Computed values

formula & space group & case & functional & remark & result & experiment \\
\hline
Zn2Hg2SeTe3 & P3m1 & -2.4% biaxial strain in the (10-10) plane & DFT (PBEsol) & - & lowest zone-center optical phonon frequency (negative if imaginary) 16.95 1/cm & - \\
NaAgSe & P63/mmc & - & DFT (PBEsol) & - & heat of formation -0.6 eV atom⁻¹ & - \\
hexagonal Cu$_{3}$O & #182 & cell parameters taken from Cu$_{3}$N & LDA (VWN) & - & density of states within about 0.2 eV of the Fermi energy 0.194 states/eV per atom & - \\
MgRh2Si & P4/mmm & - & DFT (PBEsol) & - & elastic stiffness c13 132.4 GPa; elastic stiffness c33 150.0 GPa; elastic stiffness c44 85.24 GPa; Drude plasma energy ħω_p averaged over directions 4.952 eV; intraband plasma frequency ω$_{p}$ (E ∥ ab) 4.700 eV; c-axis Drude plasma frequency 5.422 eV & - \\
tetragonal V$_{2}$Cr$_{3}$ & #139 & ε$_{biax}$ = +1% in the (110) plane, all other strains zero & MACE-MPA-0 (machine-learned potential) & - & lowest zone-center optical phonon frequency (negative if imaginary) 131.5 1/cm & - \\
rhombohedral KClF$_{2}$ & #166 & - & PET-MAD-S 1.6 (machine-learned potential) & - & average volume per atom 23 Å^3/atom & - \\
orthorhombic BaSrCu$_{3}$O$_{5}$ & #38 & - & DFT (LDA) & - & heat of formation -1.8 eV atom⁻¹ & - \\
TaW & Cmmm & - & hybrid DFT (HSE06) & - & density of states within about 0.2 eV of the Fermi energy 0.631 states/eV per atom; average Fermi velocity 7.311 10⁵ m/s & - \\
ScNb2Si & P4/mmm & - & PET-OMat-S (machine-learned potential) & - & average volume per atom 18 Å^3/atom & - \\
orthorhombic HRhS$_{2}$ & #31 & - & DD-RSH-CAM & - & calculated minimum vertical band gap 1.764 eV & - \\
TiTaMg2 & P4/mmm & - & hybrid DFT (HSE06) & doubtful & lowest zone-center optical phonon frequency (negative if imaginary) 104.1 1/cm & - \\
orthorhombic HfNbTi$_{2}$C$_{4}$ & #25 & - & PET-OMAD-S (machine-learned potential) & - & K$_{0}$ 251 GPa & - \\
h-gallium monotelluride & - & - & DFT (LDA) & - & lowest zone-center optical phonon frequency (negative if imaginary) 19.48 1/cm & - \\
monoclinic Ca$_{2}$SnGeSe$_{4}$ & #10 & ε$_{biax}$ = -2.25% in the (001) plane, all other strains zero & DFT (r2SCAN) & - & average nearest-neighbor distance 2.896 angstrom; minimum first-shell distance around Ca 2.885 angstrom; maximum first-shell Ca–neighbour separation r$_{max}$ 2.957 angstrom & - \\
orthorhombic Mg$_{2}$Cd$_{2}$HgSe$_{5}$ & #44 & - & PBEsol+D3 & - & calculated E$_{gap}$ 1.2 eV & - \\
trigonal B$_{3}$N$_{2}$As & #156 & pressurized to 4 GPa & hybrid DFT (HSE06) & - & calculated E$_{gap}$ 0.0 eV & - \\
LaLuO3 & Pnma & +2% biaxial strain in the (001) plane, other dimensions held & DFT (r2SCAN) & - & average nearest-neighbor distance 2.263 angstrom; minimum first-shell distance around Lu 2.219 angstrom; maximum first-shell Lu–neighbour separation r$_{max}$ 2.271 angstrom & - \\
tetragonal KVBr$_{4}$Cl$_{2}$ & #119 & - & DFT (PBEsol) & doubtful & mean electronic dielectric constant ε$_{∞}$ 8.412; polarization-averaged long-wavelength refractive index 2.900 & - \\
orthorhombic YGe$_{3}$ & #63 & -1% uniaxial deformation along [010] & DFT (PBEsol) & - & lowest zone-center optical phonon frequency (negative if imaginary) 59.21 1/cm & - \\
orthorhombic WRuCu$_{2}$ & #40 & - & SevenNet-l3i5 (machine-learned potential) & without LO-TO splitting & highest-frequency Γ mode without LO–TO splitting 249 1/cm & - \\
monoclinic Mg$_{2}$AgZn$_{2}$Hg & #12 & +2.25% (001) biaxial strain & HISS & - & lowest zone-center optical phonon frequency (negative if imaginary) 11.65 1/cm & - \\
NaInSe2 & I-42d & - & hybrid DFT (HSE06) & - & calculated E$_{gap}$ 2.4 eV & - \\
rhombohedral CdZn$_{6}$S$_{7}$ & #160 & - & DFT (PBEsol) & - & heat of formation -0.8 eV atom⁻¹ & - \\
trigonal InSbSSe$_{2}$ & #156 & - & PET-OMAD-S+D3(BJ) (machine-learned potential) & - & elastic stiffness c44 16.71 GPa; Poisson's ratio (Voigt–Reuss–Hill average) 0.311 & - \\
hexagonal Zn$_{4}$InGaO$_{7}$ & #194 & - & hybrid DFT (HSE06) & - & calculated minimum vertical band gap 2.780 eV & - \\
Mo2N & Pnnm & - & DFT (PBEsol) & - & e-ph coupling constant 0.767; 300 K electron mean free path 3.098 nm & - \\
Hg4MgZnSeTe5 & Cm & - & SevenNet-l3i5 (machine-learned potential) & - & Hill-averaged shear modulus G$_{H}$ 12.76 GPa; Hill-averaged Young's modulus 34.19 GPa; maximum zone-centre phonon frequency ω$_{max}$ of the modelled cell 235.5 1/cm; energy of mixing ΔE$_{mix}$ (reference states: Hg$_{4}$Zn$_{2}$SeTe$_{5}$ and Hg$_{4}$Mg$_{2}$SeTe$_{5}$, both in space group Cm) -7.660 meV atom⁻¹; Poisson's ratio (Voigt–Reuss–Hill average) 0.340; longitudinal sound speed in the polycrystalline material 2.845 km/s & - \\
orthorhombic potassium metaaluminate & #33 & - & r2SCAN+rVV10 & - & calculated minimum vertical band gap 4.721 eV & - \\
D019 Ni$_{3}$Sn & - & ε$_{biax}$ = +1.6% in the (0001) plane, all other strains zero & hybrid DFT (HSE06) & - & calculated E$_{gap}$ 0.0 eV & unstrained Ni3Sn (P63/mmc): band gap 0 eV (metallic, no gap) \\
CsGaSe2 & C2/c & - & DD-r2SCANH & - & calculated minimum vertical band gap 4.529 eV & - \\
rhombohedral In$_{3}$Al$_{2}$AsSb$_{4}$ & #160 & -2% (10$\bar{1}$0) biaxial strain & hybrid DFT (HSE06) & - & calculated minimum vertical band gap 0.232 eV & - \\
tetragonal Ir$_{4}$RhAl$_{5}$ & #83 & - & PET-OMAD-S (machine-learned potential) & - & elastic stiffness c44 127.7 GPa; Poisson's ratio (Voigt–Reuss–Hill average) 0.284; longitudinal sound speed in the polycrystalline material 5.410 km/s; speed of sound (shear waves, polycrystal) 2.972 km/s; θ$_{D}$ from the mean sound velocity 416.3 K & - \\